Simulation summary

Calculations on Cd<sub>3</sub>Co<sub>2</sub>Mg<sub>2</sub> (P6<sub>3</sub>/mmc, no. 194) with GGA-PBE yield an a-axis length of 8.140 Å and a c-axis lattice parameter of 8.885 Å.
Calculations on ReO3-type O<sub>3</sub>W (-1% uniaxial strain parallel to [110]) with r²SCAN yield a lowest Γ-point phonon frequency excluding acoustic modes (imaginary reported as negative) of -281.1 cm^-1.
Calculations on Cl<sub>3</sub>Ge<sub>2</sub>Mg<sub>2</sub>N<sub>3</sub> (R3, no. 146) (+3.6% equibiaxial strain in (10-10)) with LDA yield a calculated energy gap of 1.46 eV.
With LDA, we obtain for Bi3SbS2Te4 (Cm) an average volume per atom of 29.5 A^3/atom.
Calculations on CCo<sub>3</sub>Fe<sub>3</sub>Ga<sub>2</sub> (P4mm, no. 99) (at a pressure of 3 GPa) with rSCAN yield a magnetic moment per atom of 1.14 μB/atom.
With LDA, we obtain for Co<sub>3</sub>Fe<sub>2</sub>Pt<sub>3</sub> (P4mm, no. 99) (+1% uniaxial strain parallel to [100]) a mean density of states in a window of roughly ±0.2 eV centred on E<sub>F</sub> of 0.896 states/eV per atom, a spin polarisation near the Fermi level of -28.17 % and a max. atomic spin moment m<sub>s</sub> of 2.927 μ_B.
With WC, we obtain for BaO<sub>6</sub>SrTi<sub>2</sub> (P4/mmm, no. 123) a calculated smallest valence-to-conduction band gap at the same k-point of 1.783 eV. When BaO6SrTi2 (alloy, Pm-3m) is measured, the smallest direct gap is 3.96 eV (film, optical transmittance).
Calculations on Hf<sub>3</sub>MoN<sub>4</sub> (Pmn2<sub>1</sub>, no. 31) with LAK yield a mean density of states in a window of roughly ±0.4 eV centred on E<sub>F</sub> of 0.346 states/eV per atom.
Calculations on AlGa<sub>3</sub>O<sub>9</sub>Ti<sub>2</sub> (P-3m1, no. 164) with GGA-PBE yield an average volume per atom of 12.3 A^3/atom.
With GGA-PBEsol, we obtain for BiIn<sub>2</sub>LaO<sub>6</sub> (R32, no. 155) an enthalpy of formation of -1.92 eV atom⁻¹.
With GGA-PBE, we obtain for AlAsIn<sub>4</sub>N<sub>4</sub> (Imm2, no. 44) an average volume per atom of 16.9 A^3/atom.
Calculations on chalcopyrite MgSiAs2 (I-42d) with PBE+D2 yield a hole effective mass (harmonic mean over directions) of 0.214 mₑ.
With PET-OMat-S (machine-learned potential), we obtain for Ta3NbC4 (C2/m) (-0.8% uniaxial strain along [010]) an average volume per atom of 11.2 A^3/atom.
With MACE-MPA-0 (machine-learned potential), we obtain for AgLu<sub>2</sub>NaO<sub>4</sub> (I-4m2, no. 119) (remark: without LO-TO splitting) a highest Γ-point phonon frequency of 433 cm^-1.
Calculations on BiGe<sub>2</sub>S<sub>5</sub>Sb (R3m, no. 160) with LDA yield an enthalpy of formation of -0.30 eV atom⁻¹.
Calculations on As<sub>2</sub>GaIn (Cm, no. 8) with r²SCAN yield an E − E(Cm order, 61% unlike pairs) of 14.38 meV per atom.
Calculations on tetragonal O<sub>2</sub>Zr (uniaxial [001] strain of +1%, laterally clamped) with PW91 yield a calculated smallest valence-to-conduction band gap at the same k-point of 3.996 eV. Experiment gives O2Zr (tetragonal, P42/nmc) a smallest direct gap of 5.87 eV (film, nanostructure, 5 nm layers in Al2O3 nanolaminate, Al2O3 absorption subtracted, optical transmission and reflection).
Calculations on Si<sub>7</sub>Sn<sub>3</sub> (R3m, no. 160) with GGA-PBE yield a mean density of states in a window of roughly ±0.2 eV centred on E<sub>F</sub> of 0.039 states/eV per atom.
Calculations on cubic O<sub>3</sub>SnSr (Pm-3m, no. 221) with MS2 yield a calculated energy gap of 1.78 eV. Experimentally, O3SnSr (orthorhombic perovskite, Pnma) has a band gap of 4.27 eV (indirect).
Calculations on In5NP3As (Cc) (Cc order with 42% unlike pairs) with PET-OMat-S (machine-learned potential) yield a total-energy difference E − E(ordered Cm) of -2.166 meV per atom.
Calculations on MoSnS4 (P-4m2) (on the lattice of HfSnS4) with LDA yield a mean density of states in a window of roughly ±0.2 eV centred on E<sub>F</sub> of 0.898 states/eV per atom.
Calculations on Ga<sub>2</sub>O<sub>3</sub> (Ia-3, no. 206) with PBE0@PBE yield a calculated smallest valence-to-conduction band gap at the same k-point of 4.627 eV. In the lab, Ga2O3 (β, C2/m) shows a smallest direct gap of 4.9 eV (ARPES).
Calculations on Se<sub>3</sub>TeW<sub>2</sub> (P3m1, no. 156) with PBE+D3(BJ) yield an electron effective mass of 0.45 mₑ.
Calculations on CuRh (P-6m2, no. 187) (+2% equibiaxial strain in (0001)) with GGA-PBEsol yield an average volume per atom of 13.0 A^3/atom.